Computed values

Pd4S (space group P-42_1c, tetragonal) by SCAN (remark: doubtful: it includes the strain energy of another functional's geometry) => heat of formation -0.21 eV atom⁻¹; vs expt.: formation enthalpy = -67 kJ/mol (298 K)
HgMgSe2 (space group P3m1), at 1 GPa by PBE0 => calculated E_gap 1.80 eV
Ge3N8Si3 (space group R3, rhombohedral), -3.6% uniaxial deformation along [0001], cell otherwise fixed by PBE+D3 => calculated E_gap 3.29 eV
BiHf2KO6 (space group Pmm2, orthorhombic), uniaxial [100] strain of -1.5% by PBEsol (remark: doubtful) => hole effective mass (harmonic mean over directions) 1.671 m0
CoPd3 (space group P4/mmm, tetragonal), pressure: 4 GPa by r2SCAN => electronic density of states near the Fermi level (within about 0.2 eV) 0.801 states/eV per atom, mean magnitude of the group velocity on the Fermi surface 3.768 10⁵ m/s, spin polarization near the Fermi level -60.67 %, largest on-site spin moment 2.274 Bohr magnetons; vs expt.: CoPd3 (phase not stated) at ambient pressure: ordered moment = 1.92 μB (for Co, neutron diffraction)
GeSiO4 (space group Fmmm) by rigid-ion Morse (force field) => cell volume per atom 19.6 A^3/atom
HfO4Zr (space group R-3m, rhombohedral), pressure: 1.5 GPa by SCAN => calculated direct band gap 4.136 eV
Au3SbS3 (space group R3c) by PET-OMat-S+D3(BJ) (machine-learned potential) (remark: without LO-TO splitting) => highest phonon wavenumber at q = 0 (without LO–TO splitting) 352 cm-1
SSeW, 2D sheet, +2% equibiaxial in-plane strain by PBEsol => wavenumber of the lowest-lying optical phonon at the Brillouin zone centre (negative if imaginary) 199.2 cm-1
Al2As3Ga4P3 (space group Cm, monoclinic) by PBE => hole effective mass (harmonic mean over directions) 0.221 m0
CuO (space group P6_3mc, hexagonal) by PBE => electronic density of states near the Fermi level (within about 0.2 eV) 1.204 states/eV per atom, mean magnitude of the group velocity on the Fermi surface 2.171 10⁵ m/s, arithmetic mean of the Voigt and Reuss shear moduli 19.81 GPa, modulus of elasticity (Hill average) 56.52 GPa, elastic stiffness c11 141.9 GPa, elastic stiffness c12 109.3 GPa; vs expt.: CuO (C2/c): shear modulus = 47 GPa (polycrystal, measured elastic data extrapolated to full density), Young's modulus = 125 GPa (polycrystal, measured elastic data extrapolated to full density)
CoMnNi3Pt3 (space group P-4m2, tetragonal) by revPBE => heat of formation -0.20 eV atom⁻¹
CoSi2V (space group P2_1, monoclinic) by PBEsol => density ρ 5.830 g/cm^3, mean distance to the closest neighbouring atom 2.310 Å, lattice parameter a 4.591 Å, lattice parameter b 4.474 Å, c 4.606 Å, conventional-cell β 91.02 degrees
Ba2HfO6Pb (space group Fm-3m, cubic) by MACE-MPA-0 (machine-learned potential) => bulk modulus 136 GPa
As3Ga5Sb2 (space group R3m, rhombohedral), ε_biax = +1.2% in the (11-20) plane by PBE (remark: doubtful: so small a gap may close between the k-points) => calculated E_gap 0.03 eV; vs expt.: GaAs0.6Sb0.4 (alloy, F-43m): band gap = 0.95 eV (298 K, E0 transition; flash-evaporated films and bulk samples, optical measurement)
NbReS4, 2D sheet, +2.4% equibiaxial in-plane strain by PBEsol (remark: doubtful) => electron effective mass m* 0.88 m0